At the PBE level, monoclinic WSnO$_5$ (Pm) shows an atomic volume of 13.8 Å3/atom.
According to PBE, monoclinic Al$_3$Ga$_5$N$_8$ (Cm) (biaxial ε$_∥$ = +2.4%, (001) plane) has an atomic volume of 11.8 Å3/atom.
At the r2SCAN level, rhombohedral Li$_2$HN (R3m) shows an a of 3.561 Å, a lattice parameter c of 8.975 Å, a mass density of 1.461 g/cm³ and an average distance from each atom to its closest neighbor of 1.457 Å. When Li2HN (phase not stated) is measured, the density is 1.48 g/cm³.
At the PET-MAD-S 1.6 (machine-learned potential) level, orthorhombic SiSn (Pmma) (biaxial ε$_∥$ = -0.75%, (001) plane) (remark: without LO-TO splitting) shows a top zone-centre optical mode of 437 cm⁻¹.
According to MACE-MPA-0 (machine-learned potential), rhombohedral Ge$_9$Si$_5$ (R3m) has an atomic volume of 22.2 Å3/atom.
At the HSE06@PBE level, a two-dimensional crystal of MoSeTe shows an IP of 5.15 eV.
At the PBEsol level, hexagonal AgAu$_2$Sb (P$\bar{6}$m2) shows a formation energy of 0.06 eV atom⁻¹.
According to PBE+D3(BJ), monoclinic Te$_2$As$_2$S (C2/m) (biaxial ε$_∥$ = +1.2%, (100) plane) has an atomic volume of 25.1 Å3/atom.
According to MACE-MPA-0 (machine-learned potential), monoclinic Ga$_2$Sc$_5$N$_7$ (C2/m) has an atomic volume of 11.0 Å3/atom.
At the PBE+U level, triclinic VFe$_2$Sr$_3$O$_8$ (P1) shows an a of 5.554 Å, a lattice parameter b of 5.657 Å and a lattice parameter c of 11.87 Å.
According to HSE06@PBE, MgCdZnS3 (P3m1) has a calculated direct gap E$_g$,dir of 2.646 eV.
At the PBE level, cubic HgMg$_3$ (Pm$\bar{3}$m) shows an atomic volume of 20.9 Å3/atom. When HgMg3 (R32) is measured, the volume is 21.68 Å³/atom (diffraction).
At the MS2 level, orthorhombic W$_3$Ge$_2$Si$_4$ (Fmm2) (remark: doubtful) shows a density of states within about 0.2 eV of the Fermi energy of 0.113 states/eV per atom.
According to LDA, CdHgAsCl (P3m1) has an atomic volume of 28.1 Å3/atom.
At the LDA level, cubic HgScPd$_2$ (Fm$\bar{3}$m) (in the Pd$_2$AuHg lattice) shows an average distance from each atom to its closest neighbor of 2.751 Å and a mean distance between the scandium site and the 8 closest atoms of 2.751 Å.
At the SevenNet-l3i5 (machine-learned potential) level, trigonal Zn$_2$HgCdS$_4$ (P3m1) (P3m1 ordering, 30% unlike pairs) shows a G$_H$ of 18.70 GPa, a Young's modulus (Voigt–Reuss–Hill average) of 50.69 GPa, a C11 of 80.93 GPa, a C12 of 47.14 GPa, a C13 of 41.19 GPa and a C33 of 108.8 GPa.
According to rev-vdW-DF2, 2H-tungsten ditelluride has a C33 of 46.93 GPa, a C44 of 21.17 GPa and a Poisson's ratio (Hill) of 0.177.
At the PBEsol level, monoclinic NiPdGeSi (Pm) shows a formation energy of -0.51 eV atom⁻¹.
At the MACE-MPA-0 (machine-learned potential) level, tetragonal AlSc$_2$YN$_4$ (P4/mmm) shows a G$_H$ of 122.7 GPa, a Young's modulus (Voigt–Reuss–Hill average) of 300.4 GPa, a C11 of 332.5 GPa, a C12 of 59.63 GPa, a C13 of 119.1 GPa and a C33 of 394.1 GPa.
According to PET-MAD-S 1.6 (machine-learned potential), tetragonal ScGeGaTe$_4$ (I$\bar{4}$m2) has an atomic volume of 28.3 Å3/atom.
At the SCAN level, SnSiO4 (Ima2) shows an electron effective mass of 0.72 m_0.
According to PBE, trigonal Sn$_2$CuPt (P$\bar{3}$m1) has a θ$_D$^el of 219.2 K.
According to MACE-MPA-0 (machine-learned potential), trigonal Zn$_3$MgS$_3$Te (P3m1) has a minimum optical phonon frequency ω$_{min}$ at the Γ point (imaginary modes negative) of 38.15 cm⁻¹.
According to HSE06@PBE, 4H-silicon carbide (P6$_3$mc) (biaxial ε$_∥$ = +4.5%, (0001) plane) has a calculated energy band gap of 2.76 eV. Experimentally, unstrained SiC (4H, P63mc) has a band gap of 3.23 eV (approximate).